Calculated properties

scheelite-type CaMoO4 (space group I4_1/a)
functional: HSEsol
remark: the highest polar mode's
TO phonon at Γ: 824 cm⁻¹

CeVO4 (space group I4_1/amd)
functional: r²SCAN+rVV10
net moment: 0.2 μB per atom

LaSbS2Br2 (space group P2_1/c)
functional: PBE
calculated band gap: 2.2 eV

cubic Dy2O3
functional: B3LYP
remark: 4f levels left out
calculated band gap: 5.8 eV
expt.: band gap = 4.9 eV

orthorhombic TbMnO3
functional: HSE06
volume: 11 Å³ per atom
expt.: volume = 11.43 Å³/atom (diffraction)

L21 Ni2ZrSn
functional: LAK
energy of formation: -0.4 eV per atom

cubic BP
functional: vdW-DF2
longitudinal speed of sound: 11.2 km/s
transverse speed of sound: 7.45 km/s
Debye temperature: 1052 K
expt.: Debye temperature = 1025 K (zincblende)

rock-salt TiN (space group Fm-3m)
functional: RPBE
energy of formation: -1.5 eV per atom
expt.: formation enthalpy = -336.6 kJ/mol (face-centred cubic, 298 K)

Cu2ZnSnS4 (space group I-4), at the r2SCAN geometry
functional: r²SCAN0
calculated band gap: 2.2 eV

K3CdB5O10 (space group P2_1/c)
functional: r²SCAN0
lattice constant a: 7.538 Å
lattice constant b: 18.771 Å
lattice constant c: 8.327 Å
cell angle β: 120.75 degrees

β-brass (CuZn)
functional: AM05
energy of formation: -0.1 eV per atom
expt.: formation enthalpy = -24.1 kJ/mol (ordered)

perite PbBiO2Cl, at the r2SCAN geometry
functional: QSGW with the vertex
calculated band gap: 4.0 eV
expt.: optical gap = 2.45 eV (at an unstated temperature, by diffuse reflectance, on a powder)